Q: What does LDA give for TiBr4 [Pa-3]?
A: The volume is 30.7 Å³/atom.
Experiment gives it a volume of 35.67 Å³/atom (diffraction).

Q: What does r2SCAN-L give for rocksalt calcium sulfide [#225]?
A: The formation energy is -2.39 eV/atom.
In the lab, it shows a formation enthalpy of -474.9 kJ/mol, or -2.461 eV/atom (oldhamite, 298 K).

Q: What does PET-OMat (a learned potential that was trained on PBE), at its own relaxed structure and not DFT's give for rocksalt cerium nitride?
A: The volume is 16.1 Å³/atom.
When it is measured, the volume is 15.73 Å³/atom (diffraction).

Task: estimate the PBE+D3 result for KB6 [Pm-3m].
Answer: lattice constant a 4.193 Å
Measurements on it find a = 4.233 Å (cubic).

Task: estimate the HSE06+D3 result for Ba6Ge25 clathrate (remark: perhaps far from converged in the k-mesh).
Answer: Debye temperature 274 K
Experiment gives it a Debye temperature of 240 K (type-IX clathrate, heat capacity).

Task: estimate the rev-vdW-DF2 result for CrB-type nickel monoboride.
Answer: volume 8.0 Å³/atom
When NiB (Cmcm) is measured, the volume is 8.02 Å³/atom (diffraction).

Q: What does r2SCAN with independent particles and HSE06's gap, where absorption reaches 1 per μm give for CsCl-type cesium auride (r2SCAN-optimized structure) (remark: by direct transitions alone, 0.67 eV above the indirect gap)?
A: The calculated optical gap is 1.84 eV.
When it is measured, the band gap is 2.5 eV.

Q: What does vdW-DF3-opt2 give for clinopyroxene calcium magnesium metasilicate?
A: The bulk modulus is 113 GPa.
In the lab, it shows a bulk modulus of 114 GPa (diopside, 298 K, isothermal).

Q: What does PET-OMAD, harmonic, on a structure that the potential relaxed and DFT didn't give for wulfenite (PbMoO4) [I41/a] (remark: without LO-TO splitting)?
A: The highest zone-center phonon frequency is 849 cm-1.
Experimentally, it has a highest zone-centre phonon of 876 cm⁻¹ (tetragonal wulfenite, powder, Raman spectroscopy).

Task: estimate the RPBE result for bismuth oxyselenide (Bi2O2Se) [#139].
Answer: electronic permittivity 12.5
When it is measured, the electronic permittivity is 13.3 (single crystal, in the basal plane, infrared reflectivity fit).

Q: What does r2SCANh give for sodium manganese trifluoride (NaMnF3) [#62] (remark: in its own antiferromagnetic order)?
A: The net magnetic moment is 0.00 μB/atom.

Task: estimate the MS2 result for hexagonal close-packed osmium.
Answer: lattice constant a 2.722 Å and lattice constant c 4.299 Å
Measurements on it find a = 2.73, c = 4.32 Å (hexagonal).

Q: What does r2SCAN give for tetragonal dimanganese boride?
A: The formation energy is -0.26 eV/atom.
In experiments on it, the formation enthalpy is -0.316 eV/atom (tetragonal, 298 K).

Task: estimate the rVV10 result for Cd4As2I3 [#205].
Answer: volume 32.4 Å³/atom
Experimentally, Cd4As2I3 (Pa-3) has a volume of 30.46 Å³/atom (diffraction).

Task: estimate the LDA result for B20 cobalt monosilicide [#198].
Answer: spin moment of Co 0.00 μB

Task: estimate the revPBE+D3 result for Sn3HgCs2S8 [#19].
Answer: volume 29.8 Å³/atom
Measurements on Sn3HgCs2S8 (P212121) find a volume of 30.25 Å³/atom (293 K, diffraction).

Task: estimate the PBE0 result for cubic lithium iodide.
Answer: calculated least direct gap 6.00 eV
Experimentally, LiI (Fm-3m) has a band gap of 5.9 eV.

Q: What does revPBE+D3 give for Pb4V2O21Se6 [#43] (remark: D3 may have made this false)?
A: The formation energy is -1.21 eV/atom.

Q: What does AM05 give for niggliite (SnPt)?
A: The volume is 19.9 Å³/atom.
Experimentally, it has a volume of 19.91 Å³/atom (diffraction).

Q: What does rVV10 give for rocksalt barium selenide [#225]?
A: The formation energy is -2.11 eV/atom.
Experiment gives BaSe (Fm-3m) a formation enthalpy of -1.93 eV/atom (298.15 K).

Q: What does r2SCAN with independent particles and HSE06's gap give for Ti5Sr2Ba3O15 [#12] (r2SCAN-optimized structure)?
A: The electronic permittivity is 5.18.

Task: estimate the PBE+D3 result for rubidium titanyl phosphate (RbTiO(PO4)) [#33].
Answer: isotropic shear modulus 50.6 GPa, isotropic Young's modulus 126 GPa, isotropic Poisson's ratio 0.247, elastic constant C11 154 GPa, elastic constant C12 41.3 GPa and elastic constant C13 45.8 GPa

Q: What does r2SCANh give for Ca4LaO(BO3)3 [Cm]?
A: The elastic constant C33 is 163 GPa, the elastic constant C44 is 34.0 GPa and the elastic constant C66 is 49.9 GPa.

Q: What does PBE+U give for spinel silver molybdate?
A: The static dielectric constant is 13.4.
As measured, Ag2MoO4 (Fd-3m) has a static permittivity of 8.1 (polycrystal, microwave permittivity).

Task: estimate the MS2 result for marcasite-type ruthenium diantimonide.
Answer: longitudinal speed of sound 5.25 km/s, transverse speed of sound 3.13 km/s and Debye temperature 368 K
Measurements on it find a Debye temperature of 359 K (single crystal, calorimetric, specific heat).

Q: What does r2SCAN+rVV10 give for double perovskite barium magnesium tungstate (remark: without LO-TO splitting)?
A: The highest zone-center phonon frequency is 819 cm-1.
Measurements on it find a highest zone-centre phonon of 813 cm⁻¹ (powder, Raman).

Q: What does AM05 give for cubic chromium nitride (remark: the mean of the levels into which its lower symmetry splits it; the same as its TO mode, since it is a metal in this method)?
A: The LO phonon at Γ is 200 cm⁻¹.

Task: estimate the optB88-vdW result for zinc-blende AlP [F-43m].
Answer: formation energy -0.76 eV/atom
Experiment gives it a formation enthalpy of -166.5 kJ/mol (single crystal, 298 K).

Q: What does optB88-vdW give for lithium borohydride (LiBH4) [#62]?
A: The calculated least direct gap is 6.98 eV.

Task: estimate the AM05 result for wolframite-type magnesium tungstate [#13].
Answer: isotropic shear modulus 62.3 GPa, isotropic Young's modulus 162 GPa, isotropic Poisson's ratio 0.303, elastic constant C11 212 GPa, elastic constant C12 92.7 GPa and elastic constant C13 94.8 GPa

Q: What does HSE06 with spin-orbit coupling give for M'-YTaO4 [P2/c] (on the r2SCAN structure)?
A: The calculated band gap is 5.68 eV.
Experimentally, it has an optical gap of 5.1 eV (at an unstated temperature, from absorption and luminescence, on a powder).

Q: What does PBE+D3 give for Mo5Ge3 [#193]?
A: The formation energy is -0.07 eV/atom.